monoclinic CaBe<sub>2</sub>(BO<sub>3</sub>)<sub>2</sub> in C2/c, monoclinic was studied in r2SCAN, where its magnetic moment per atom equals 0.0 μB/atom.
ThPt2 in I4/mmm was studied in r2SCAN+D4, where its atomic volume equals 21 Å^3/atom.
ThFeNi2Pt2 in Pmma was studied in r2SCAN, where its crystal density equals 13.78 g/cm³, its E<sub>compound</sub> − E<sub>competing</sub> phases equals 51 meV per atom, its cohesive energy (E<sub>coh</sub>) equals 5.89 eV per atom and its total DOS at the Fermi energy equals 0.58 per eV per atom.
Within r2SCAN+rVV10, tetragonal cesium potassium gold fluoride Cs<sub>2</sub>KAuF<sub>6</sub> in P4/m, tetragonal is found to have an enthalpy of formation of -2.4 eV per atom.
cubic intermetallic TaIr<sub>3</sub> in Pm-3n, cubic was studied in PBE, where its enthalpy of formation equals -0.1 eV per atom.
trigonal Tl<sub>5</sub>S<sub>2</sub>Br in P3m1, trigonal was studied in r2SCAN+rVV10, where its crystal density equals 7.76 g/cm³, its cohesive energy (E<sub>coh</sub>) equals 2.92 eV per atom and its total DOS at the Fermi energy equals 0.024 per eV per atom.
Within r2SCAN, BaCuSF in P4/nmm is found to have an atomic volume of 19 Å^3/atom.
Within r2SCAN, NaAuTe in P63/mmc is found to have a crystal density of 7.22 g/cm³, an E<sub>compound</sub> − E<sub>competing</sub> phases of 17 meV per atom, a cohesive energy (E<sub>coh</sub>) of 2.87 eV per atom and a total DOS at the Fermi energy of 0.03 per eV per atom.
Within r2SCAN, tetragonal cobalt sulfide CoS in P4<sub>2</sub>/mmc, tetragonal is found to have an atomic volume of 16 Å^3/atom. Experimentally, CoS (P63/mmc) has a volume of 12.66 Å³/atom (diffraction).
Within PBEsol+DMFT at 600 K with a fixed double counting, orthorhombic lutetium manganese boride LuMnB<sub>2</sub> in Pnma, orthorhombic (double counting: fixed, kelvin: 600) is found to have a magnetic-ion contribution to the states at the poorer edge of the DMFT gap (0 if there is no gap or a wide band sets it) of 0.0 % and a site-averaged persistent magnetic moment μ_Mn in DMFT of 1.0 Bohr magnetons.
Within HSE06, triclinic CdAl<sub>2</sub>SeS<sub>3</sub> in P1, triclinic is found to have a computed E<sub>gap</sub> of 3.6 eV.
LiSnF3 in P63mc was studied in HSE06+D3, where its E<sub>compound</sub> − E<sub>competing</sub> phases equals 35 meV per atom.
Within r2SCAN, harmonic, triclinic Sr<sub>2</sub>Sc<sub>2</sub>(B<sub>2</sub>O<sub>5</sub>)(BO<sub>3</sub>)<sub>2</sub> in P-1, triclinic is found to have a min ω<sub>opt</sub>(Γ) (r2SCAN, < 0 if imaginary) of 63 1/cm, a r2SCAN maximum zone-center phonon frequency without the nonanalytic correction of 1367 1/cm, a lowest cell-doubling phonon frequency (r2SCAN, negative if imaginary) of 33 1/cm, a r²SCAN minimum phonon frequency (negative if imaginary, otherwise set to 0) of 0 1/cm, a max. phonon freq. (r2SCAN) of 1490 1/cm and a mean vibrational frequency from the r²SCAN functional of 510 1/cm.
Within r2SCAN, rhombohedral sodium nickel sulfide NaNiS<sub>2</sub> in R3m, rhombohedral is found to have an atomic volume of 17 Å^3/atom.
La6OsI10 in P-1 was studied in a search for the first decomposition (r2SCAN+rVV10), in part estimated by learned potentials (remark: the crystal is unstable), where its ΔE for release of solid I equals 2.10 eV per I atom.
Within HSE06, monoclinic calcium nickel gallium oxide CaNi<sub>2</sub>GaO<sub>6</sub> in C2, monoclinic is found to have a computed direct band gap of 2.28 eV.
rhombohedral bismuth fluoride BiF<sub>3</sub> in R-3, rhombohedral was studied in PBE, where its computed direct band gap equals 5.08 eV.
cubic Ba<sub>3</sub>Ge<sub>15</sub>Si<sub>8</sub> in Pm-3n, cubic was studied in r2SCAN, where its crystal density equals 4.85 g/cm³, its E<sub>compound</sub> − E<sub>competing</sub> phases equals 110 meV per atom, its cohesive energy (E<sub>coh</sub>) equals 4.01 eV per atom and its total DOS at the Fermi energy equals 0.50 per eV per atom.
triclinic Li<sub>3</sub>AsF<sub>6</sub> in P-1, triclinic was studied in r2SCAN, where its enthalpy of formation equals -2.8 eV per atom.
trigonal La<sub>2</sub>SbI<sub>2</sub> in P-3m1, trigonal was studied in r2SCAN+D4, where its crystal density equals 5.43 g/cm³, its E<sub>compound</sub> − E<sub>competing</sub> phases equals -36 meV per atom and its total DOS at the Fermi energy equals 0.37 per eV per atom.
Within LDA, monoclinic calcium nickel oxide CaNi<sub>3</sub>O<sub>6</sub> in C2/m, monoclinic (compare: mixture) is found to have a computed Kohn–Sham gap in the local-density approximation (LDA) of 0.00 eV.
high-temperature monoclinic BiPO<sub>4</sub> was studied in r2SCAN, where its crystal density equals 6.19 g/cm³, its E<sub>compound</sub> − E<sub>competing</sub> phases equals -90 meV per atom and its cohesive energy (E<sub>coh</sub>) equals 4.93 eV per atom. When it is measured, the density is 6.323 g/cm³.
monoclinic silver cobalt chromium selenide AgCo<sub>3</sub>CrSe<sub>5</sub> in Cm, monoclinic was studied in r2SCAN, where its atomic volume equals 21 Å^3/atom.
Within PBE, Na4In3I13 in R3m is found to have a crystal density of 2.11 g/cm³, an E<sub>compound</sub> − E<sub>competing</sub> phases of 21 meV per atom and a cohesive energy (E<sub>coh</sub>) of 2.24 eV per atom.